First-principles data

Ga0.75Sc0.25N with 8.33% cation-site Al doping in the layered-hexagonal (h-BN-type) phase, layers held planar, σ = 0, single SQS configuration, Ga32Sc12Al4N48 by r2SCAN+rVV10 => a-axis lattice parameter 3.412 angstrom, c 4.533 angstrom
LuAg2 (I4/mmm) by RPBE => a-axis length 3.723 angstrom, lattice constant c 9.314 angstrom [experimental value: a = 3.628, c = 9.113 Å (MoSi2 type)]
wurtzite GaN with 12.5% Ca and 12.5% Si on the cation sublattice, σ = 0, single SQS configuration, Ga36Ca6Si6N48 by hybrid DFT (HSE06) (remark: not checked against measurements) => a-axis lattice parameter 3.227 angstrom, c 5.207 angstrom
layer-ordered wurtzite ZnO with Mg on 25% of cation sites, all in every second (0001) cation layer, relaxed lattice, Zn36Mg12O48 simulation cell by r2SCAN+rVV10 (remark: not checked against measurements) => a-axis lattice parameter 3.237 angstrom, c 5.163 angstrom
perovskite BaTiO3 with 1 Ti for Ba and 1 Ba vacancy in 8 formula units, lowest arrangement found, stress-free, space group Pm, pseudocubic axes a ≤ b ≤ c by r2SCAN+rVV10 (remark: not checked against measurements) => cell length a 3.862 angstrom, b 3.872 angstrom, lattice constant c 4.335 angstrom, V/Z 64.81 Å³, average inter-octahedral bond angle at the shared anions 160.8 degrees, largest departure of a unit-cell angle from 90° 1.5 degrees
PbTiO3 with the perovskite structure, orthorhombic Amm2 film, (001) epitaxy, isotropic in-plane strain +2%, pseudocubic b ≥ a by DFT (LDA) (remark: not checked against measurements) => cell length a 4.001 angstrom, b 4.001 angstrom, lattice constant c 3.815 angstrom, V/Z 61.07 Å³, average inter-octahedral bond angle at the shared anions 166.4 degrees
rock-salt MgO with 1 Ca for Mg in 16 formula units, stress-free, space group Im-3m, pseudocubic axes a ≤ b ≤ c by DFT (LDA) (remark: not checked against measurements) => cell length a 4.204 angstrom, b 4.204 angstrom, lattice constant c 4.204 angstrom, V/Z 18.58 Å³
layered hexagonal (held flat) GaN with Lu on 8.33% of the cation sites, clamped to the wurtzite phase's (0001) plane at -2% biaxial strain, one quasi-random Ga44Lu4N48 cell by DFT (LDA) (remark: not checked against measurements) => a-axis lattice parameter 3.131 angstrom, c 5.560 angstrom
vacancy-compensated layered hexagonal Al0.67Sc0.33N (buckling fixed at zero, 18.8 cation% Ca, 6.25% of N sites vacant), σ = 0, single SQS configuration, Al23Sc16Ca9N45 by DFT (PBEsol) (remark: not checked against measurements) => a-axis lattice parameter 3.548 angstrom, c 4.454 angstrom
AlN in the NaCl (B1) structure containing 37.5% scandium on the metal sites, σ = 0, single SQS configuration, Al30Sc18N48 by r2SCAN+rVV10 => a-axis lattice parameter 4.233 angstrom
magnesium-doped HfO2 in the polar Pca2_1 phase, Mg on 6.25% of cation sites with compensating V_O on 3.12% of O sites, σ = 0, single SQS configuration, Hf30Mg2O62 by DFT (LDA) (remark: not checked against measurements) => a-axis lattice parameter 5.156 angstrom, lattice parameter b 4.982 angstrom, c 5.014 angstrom
wurtzite Al0.67Sc0.33N doped with 16.7% La on the cation sites, σ = 0, single SQS configuration, Al24Sc16La8N48 by DFT (LDA) (remark: not checked against measurements) => a-axis lattice parameter 3.392 angstrom, c 5.082 angstrom
layered hexagonal (held flat) Al0.75Sc0.25N with Ga on 16.7% of the cation sites, stress-free, one quasi-random Al28Sc12Ga8N48 cell by DFT (LDA) => a-axis lattice parameter 3.379 angstrom, c 4.267 angstrom
gadolinium-doped HfO2 in the polar Pca2_1 phase, Gd on 6.25% of cation sites with compensating V_O on 1.56% of O sites, (111)-oriented film at -2% biaxial strain, single Hf30Gd2O63 special quasirandom structure by DFT (PBEsol) (remark: not checked against measurements) => a-axis lattice parameter 5.197 angstrom, lattice parameter b 5.003 angstrom, c 5.054 angstrom
orthorhombic CaAg (#63) by DFT (PBEsol) => a-axis length 4.0083 angstrom, b 11.1728 angstrom, lattice constant c 4.610 angstrom [experimental value: a = 4.052, b = 11.447, c = 4.644 Å (single crystal, single-crystal X-ray diffraction, on the paper's own axes)]
TiNiAs (Pnma), axes b < a < c by DFT (r2SCAN) => a-axis length 6.213 angstrom, b 3.700 angstrom, lattice constant c 7.103 angstrom
B33 TiNi, b > c > a by DFT (r2SCAN) => a-axis length 2.906 angstrom, b 9.367 angstrom, lattice constant c 3.974 angstrom
wurtzite AlN with Mg on 16.7% of the cation sites and Si on 16.7% of the cation sites, (0001) film at +2% biaxial strain, one quasi-random Al32Mg8Si8N48 cell by DFT (r2SCAN) (remark: not checked against measurements) => a-axis lattice parameter 3.183 angstrom, c 4.928 angstrom
polar orthorhombic (Pca21) ZrO2 with Sc on 6.25% of the cation sites and Ta on 6.25% of the cation sites, σ = 0, single SQS configuration, Zr28Sc2Ta2O64 by DFT (LDA) (remark: not checked against measurements) => a-axis lattice parameter 5.200 angstrom, lattice parameter b 4.999 angstrom, c 5.018 angstrom
wurtzite ZnO doped with 25% Ca on the cation sites, (0001)-oriented film at -1% biaxial strain, single Zn36Ca12O48 special quasirandom structure by DFT (PBEsol) (remark: not checked against measurements) => a-axis lattice parameter 3.331 angstrom, c 5.313 angstrom
wurtzite AlN with Mg on 8.33% of the cation sites and Sn on 8.33% of the cation sites, stress-free, one quasi-random Al40Mg4Sn4N48 cell by hybrid DFT (HSE06) (remark: not checked against measurements) => a-axis lattice parameter 3.158 angstrom, c 5.041 angstrom
NaCl-type GaN with 8.33% Zn and 8.33% Si substitution on the cation sublattice, σ = 0, single SQS configuration, Ga40Zn4Si4N48 by DFT (PBEsol) (remark: not checked against measurements) => a-axis lattice parameter 4.205 angstrom
gadolinium-doped Hf0.5Zr0.5O2 in the polar Pca2_1 phase, Gd on 12.5% of cation sites with compensating V_O on 3.12% of O sites, (001)-oriented film at 0% biaxial strain, single Hf14Zr14Gd4O62 special quasirandom structure by DFT (r2SCAN) (remark: not checked against measurements) => a-axis lattice parameter 5.285 angstrom, lattice parameter b 5.098 angstrom, c 5.152 angstrom
manganese-doped HfO2 in the polar Pca2_1 phase, Mn on 3.12% of cation sites with compensating V_O on 1.56% of O sites, σ = 0, single SQS configuration, Hf31MnO63 by r2SCAN+rVV10 (remark: not checked against measurements) => a-axis lattice parameter 5.227 angstrom, lattice parameter b 5.015 angstrom, c 5.056 angstrom